Calculated properties

Within HSE, the (110) surface of VW3Cr4 in P4/mmm (10.5 Å film) is found to have a computed E_gap of 0.00 eV.

the trigonal MgLaCu2Ga2(11-20) surface in No. 164 (8.5-Å-thick slab) was studied in HSE, where its computed E_gap equals 0.00 eV.

A thin (110)-oriented layer of MgZrPd2 (thickness ≈ 9 Å) was studied in HSE, where its computed E_gap equals 0.00 eV.

Within GGA-PBEsol, the trigonal Eu2O2S(10-11) surface in No. 164 (11.9-Å-thick slab) is found to have a computed E_gap of 0.00 eV.

Within HSE, a (110) film of La3Ag2Zn (about 11 Å thick ({110} on the underlying cubic axes)) is found to have a computed E_gap of 0.00 eV.

The (100) surface of Au5Ag4 in I4/mmm (17.3 Å film) was studied in HSE, where its computed E_gap equals 0.00 eV.

Within v2-sregTM, the tetragonal AgCu2Al4(100) surface in No. 107 (6.9-Å-thick slab) is found to have a computed E_gap of 0.00 eV.

Within mBEEF, the tetragonal Mg2NiAg(110) surface in No. 123 (19.5-Å-thick slab) is found to have a computed E_gap of 0.00 eV.

Within MS0, the trigonal GaBNP(11-20) surface in No. 156 (4.8-Å-thick slab) is found to have a computed E_gap of 1.61 eV.

Within TASK, orthorhombic La3Pd in No. 62 is found to have a computed E_gap of 0.00 eV.

the tetragonal Sc3HfCu2(110) surface in No. 99 (9.0-Å-thick slab) was studied in HSE, where its computed E_gap equals 0.00 eV.

Within r²SCAN+D3(BJ)-ATM, the orthorhombic Zr2CuSi4(001) surface in No. 63 (9.2-Å-thick slab) is found to have a computed E_gap of 0.00 eV.

the tetragonal SrY4Rh5(110) surface in No. 123 (9.6-Å-thick slab) was studied in HSE, where its computed E_gap equals 0.00 eV.

Within r²SCAN+SOC, the tetragonal Zr2AuGe2(100) surface in No. 127 (6.8-Å-thick slab) is found to have a computed E_gap of 0.00 eV.

Experimentally, Bi2Ti2O7 (Fd-3m) has a band gap of 2.9 eV (powder). Within optB86b-vdW, monoclinic Bi2Ti2O7 in No. 12 is found to have a computed E_gap of 2.75 eV.

Within HSE, the cubic NpB12(001) surface in No. 225 (11.1-Å-thick slab) is found to have a computed E_gap of 0.00 eV.

Within HSE, a thin (100)-oriented layer of SrAg2GaSi (around 9 Å in thickness, indices relative to the ordered structure's axes, outermost Ag exchanged for Pd) is found to have a computed E_gap of 0.00 eV.

Within HISS, the rhombohedral Au3AgSn3(0001) surface in No. 148 (11.5-Å-thick slab) is found to have a computed E_gap of 0.00 eV.

Within GGA-PBEsol, the rhombohedral Ti2RhC(11-20) surface in No. 166 (7.4-Å-thick slab) is found to have a computed E_gap of 0.00 eV.

The (100) surface of B2NP in Pmn21 (4.3 Å film) was studied in GW (G0W0@PBEsol), where its computed E_gap equals 2.36 eV.

A nanosheet of trigonal YSiTe3 in No. 162 (thickness of 2 layers) was studied in r²SCAN+rVV10, where its computed E_gap equals 1.21 eV.

A thin (001)-oriented layer of Ba3Ag2Sn2 (around 8 Å in thickness, indices relative to the ordered structure's axes, outermost Sn exchanged for In) was studied in HSE, where its computed E_gap equals 0.00 eV.

Ti3WNi2 in P4/mmm was studied in r²SCAN, where its computed E_gap equals 0.00 eV.

A nanosheet of monoclinic MnNi2S6 in No. 12 (1L) was studied in PBEsol+DMFT, where its computed E_gap equals 0.00 eV.

Measurements on bulk IrSn4 (I41/acd) find a band gap of 0 eV (a metal, no gap). Within HSEsol, the tetragonal IrSn4(100) surface in No. 125 (6.3-Å-thick slab) is found to have a computed E_gap of 0.00 eV.

monoclinic Ca2LaYGa4Si2Ge2 in No. 12 was studied in HSE, where its computed E_gap equals 0.00 eV.

PbSi2Ge3 in C2221 was studied in HSE, where its computed E_gap equals 0.58 eV.

Within PBEsol+SOC, the tetragonal Mn2Co4Ga2C(101) surface in No. 139 (4.2-Å-thick slab) is found to have a computed E_gap of 0.00 eV.

Within HSE, the (100) surface of Sc2Cu2Sn in P4/mbm (3.5 Å film) is found to have a computed E_gap of 0.00 eV.

tetragonal RbMgSb in No. 129 was studied in HSEsol+SOC, where its computed E_gap equals 1.42 eV.

Within HSE, monoclinic Be2Zn5Hg3Te10 in No. 6 is found to have a computed E_gap of 1.51 eV.

Within r²SCAN, the tetragonal Y2RhAl4Ge2(001) surface in No. 139 (9.8-Å-thick slab) is found to have a computed E_gap of 0.00 eV.